DFT results

Hf1 Si1 Ta1 [Ima2]
functional: BEEF-vdW
atomic volume: 17.3 Å³/atom

Hf2 Pt1 V3 [R-3m]
functional: mBEEF
atomic volume: 15.9 Å³/atom

Ga1 Zr1 [P4/mmm]
functional: PBEsol
atomic volume: 18.2 Å³/atom
observed: Ga1 Zr1 (I41/amd): volume 19.20 Å³/atom (diffraction)

Na2Pd3O4 [Immm], +1% uniaxial strain along [001]
functional: MACE-MPA-0 (machine-learned potential)
atomic volume: 12.7 Å³/atom

S1 Se2 Zn3 [Cmc21]
functional: r²SCAN
atomic volume: 21.6 Å³/atom

CaF2 [Pnnm]
functional: r²SCAN
atomic volume: 16.0 Å³/atom
observed: CaF2 (Fm-3m): volume 13.59 Å³/atom (diffraction)

Cd1 Mo1 N2 [P63/mmc]
functional: r²SCAN
atomic volume: 11.3 Å³/atom

Cd1 F2 I2 Rb2 [I4/mmm], (001) plane strained biaxially by -1%
functional: SOGGA
atomic volume: 27.3 Å³/atom